Crystal; Space group; System; lab value; Functional; Remark; Calculated smallest valence-to-conduction band gap at the same k-point [eV]
SrMoO4 (strontium molybdenum oxide); I41/amd; on the lattice of BaMoO4; -; DFT-HSE06; -; 5.429
SnGe2Si2; R3m; -; -; DFT-HSE06; -; 0.508
ScInGaN3 (scandium indium gallium nitride); P3m1; at 3 GPa; -; QSGW; -; 3.278
Cs2CuAuI6 (cesium copper gold iodide); I4/mmm; -; -; SOGGA11; -; 0.576
BaNiO3 (barium nickel oxide); P63mc; +3% uniaxial strain along [11-20]; -; DFT-r2SCAN; doubtful; 1.713
Cu2ZrS3 (copper zirconium sulfide); C2/m; -; -; HISS+SOC; -; 1.974
MgCO3; P321; +1% uniaxial strain along [0001]; -; DFT (LDA); -; 5.115
MgCd3S4; P-43m; -2.4% biaxial strain in the (001) plane; -; DFT-PBEsol; -; 1.519
HgAcO6I; P312; -3% biaxial strain in the (0001) plane; -; DD-PBE0+SOC; -; 4.159
BeZn3Se4; Pm; +2.4% biaxial strain in the (010) plane; -; r²SCAN+D3(BJ)-ATM; -; 2.042
HgZnTe2 (mercury zinc telluride); I-42d; at 1.5 GPa; -; DFT-HSE06; -; 1.077
MgCd4Se5; I-4; on the lattice of MgCd4S5; -; B3LYP; -; 2.557
orthorhombic YLaO3; -; -1.2% biaxial strain in the (001) plane; -; DFT-HSE06; -; 6.300
GeF4; I-43m; at 1 GPa; -; r²SCAN+D3(BJ); -; 6.696
AgCs2AlF6; Fm-3m; -; -; DFT-PBEsol; -; 3.358
SnCdGe2O6; R3; on the lattice of MgSnGe2O6; -; DFT (LDA); -; 1.849
SnGe2STe2; P3m1; at 4 GPa; -; DFT (LDA); -; 0.320
ScZnAlO4 (scandium zinc aluminum oxide); R3m; -; -; rVV10; -; 2.977
CuGaCl4 (copper gallium chloride); I-4; +2% biaxial strain in the (001) plane; -; MS2; -; 2.313
BeCN2; I-4m2; -; -; DFT-HSE06; -; 5.512
Hg4Cd2STe5; P3m1; -; -; PBE0; -; 0.485
ScHBrI; P63mc; on the lattice of YHBrI; -; DD-PBE0; -; 3.483
ZnSe (zinc selenide); P3m1; on the lattice of ZnS; unstrained ZnSe (zincblende, F-43m): band gap 2.7 eV (298 K); DFT-HSE06; -; 3.052
Cu2Al2S2TeSe; Cm; on the lattice of Sc2Cu2S2TeSe; -; DD-RSH-CAM; -; 1.685
PbGe2Si5; Pmm2; -; -; r²SCAN0+SOC; -; 1.262
LuZnPO; R-3m; -1.6% uniaxial strain along [1-100]; -; DFT-HSE06; -; 1.708
HfSnO4 (hafnium tin oxide); Cmmm; -3% biaxial strain in the (001) plane; -; DD-r²SCANH; -; 5.311
BaCaAg4S4 (barium calcium silver sulfide); C2/m; -; -; MS-B86bl; -; 0.977
HgSO4; Pmn21; -; -; DFT-r2SCAN; -; 2.394
RbZnBiF6 (rubidium zinc bismuth fluoride); P312; -; -; DFT-r2SCAN; -; 5.127
Li2MgZnH6 (lithium magnesium zinc hydride); R3; -; -; rev-vdW-DF2; -; 2.491
YN (yttrium nitride); P63/mmc; +1.5% shear strain between [1-100] and [11-20]; unstrained YN (Fm-3m): smallest direct gap 1.45 eV (powder, optical absorption edge); r²SCAN+rVV10; -; 1.363